DFT results

- Ta6GeSi (Pm-3), -0.5% biaxial strain in the (110) plane: SevenNet-0 (machine-learned potential) volume per atom 17.0 Å^3/atom
- Zn2InGaO5 (P63/mmc, no. 194), +1.5% (0001) biaxial strain: DFT (PBEsol) (0001) out-of-plane strain -1.382 %
- Cu2ScAlO4 (P-3m1, no. 164): GW (G₀W₀@PBE) calculated band gap 2.98 eV
- TiW2NbSi4 (Pmm2, no. 25): rev-vdW-DF2 volume per atom 15.1 Å^3/atom
- LuKTe2 (I4/mcm, no. 140): vdW-DF-C09 (remark: doubtful: it includes the strain energy of another functional's geometry) formation energy from the elements -1.19 eV atom⁻¹
- rutile-type silicon dioxide: CHGNet 0.3.0 (machine-learned potential) C44 195.7 GPa, isotropic Poisson ratio (VRH) 0.214, vL (polycrystal) 9.902 km s⁻¹, S-wave velocity of the polycrystalline material 5.972 km s⁻¹, θD from the mean sound velocity 981.4 K [measured: C44 258 GPa (single crystal, Brillouin scattering), Poisson's ratio 0.217 (single crystal, Hill average of measured single-crystal constants), longitudinal speed of sound 11.92 km/s (stishovite, 300 K), transverse speed of sound 7.36 km/s (stishovite, 298 K, isotropic average from elastic moduli), Debye temperature 1152 K (stishovite, 298 K)]
- PtPd5Si3 (Amm2, no. 38), uniaxial strain ε = +1.5% along [001]: DFT (PBE) unit-cell edge length a 3.556 angstrom, b-axis lattice constant 11.13 angstrom, lattice parameter c 6.625 angstrom, ρ 10.28 g/cm³, average nearest-neighbor distance 2.475 angstrom, smallest first-neighbour distance of platinum 2.408 angstrom
- L11 NiCu (R-3m, no. 166), at a pressure of 3 GPa: DFT (PBEsol) unit-cell edge length a 2.460 angstrom, lattice parameter c 12.13 angstrom, ρ 9.573 g/cm³, average nearest-neighbor distance 2.460 angstrom, smallest first-neighbour distance of copper 2.460 angstrom, first-shell Cu bond distance (max.) 2.471 angstrom
- MgZnO2 (Pmc21, no. 26): DFT (PBEsol) volume per atom 11.8 Å^3/atom
- RhCo3Si4 (R3, no. 146): GFN1-xTB (tight binding) Voigt–Reuss–Hill shear modulus 65.33 GPa, modulus of elasticity (Hill average) 174.6 GPa, C11 264.9 GPa, C12 135.0 GPa, C13 138.4 GPa, C33 245.2 GPa
- Co4GeSi3 (R3), -1.5% biaxial strain in the (0001) plane: PET-OMAD-S (machine-learned potential) volume per atom 10.7 Å^3/atom
- cubic perovskite barium titanium oxide, -0.8% (001) biaxial strain: RPBE calculated band gap 1.78 eV [measured: unstrained BaTiO3 (Pm-3m): band gap 3.41 eV (thermal gap from high-temperature equilibrium conductivity (above 600 C), conductivity minimum vs PO2)]
- Co (Fm-3m): DFT (PBEsol) volume per atom 10.5 Å^3/atom [measured: volume 11.13 Å³/atom (291 K, diffraction)]
- AlTaSe4 (P-6m2, no. 187): DFT (PBE) (remark: doubtful: it includes the strain energy of another functional's geometry) formation energy from the elements -0.55 eV atom⁻¹
- Mn3PtN (R-3m, no. 166), at a pressure of 16 GPa: DFT-LDA net spin moment 0.00 Bohr magnetons per atom
- Ti3C2Si (P63/mmc): WC density of states N(E) averaged over approximately EF ± 0.4 eV 0.314 states/eV per atom
- PbSrZr2O6 (Cm): DFT (PBEsol) electron effective mass 0.65 m₀
- pyrochlore silver tantalate: DFT (PBE) calculated minimum vertical band gap 1.569 eV
- LaYAl2O6 (R32, no. 155), under biaxial strain of +2.4% in the (0001) plane, other dimensions fixed: HSE06@PBE calculated band gap 6.74 eV
- FePb2TaO6 (Fm-3m): SevenNet-0 (machine-learned potential) (remark: not the ground state) volume per atom 13.2 Å^3/atom
- Cs2Pb2Br3I3 (Pmmm): DFT (PBE) electron effective mass 0.15 m₀
- Hf3TiN4 (R-3m, no. 166), +3% (0001) biaxial strain: optB88-vdW volume per atom 11.7 Å^3/atom
- Na2Li2OSe (R3m, no. 160), at a pressure of 12 GPa: PBE+D3(BJ) calculated minimum vertical band gap 2.291 eV
- bcc indium: rev-vdW-DF2 density of states N(E) averaged over approximately EF ± 0.2 eV 0.469 states/eV per atom, average Fermi velocity 14.35 10⁵ m/s, C11 35.64 GPa, C12 35.76 GPa, C44 9.83 GPa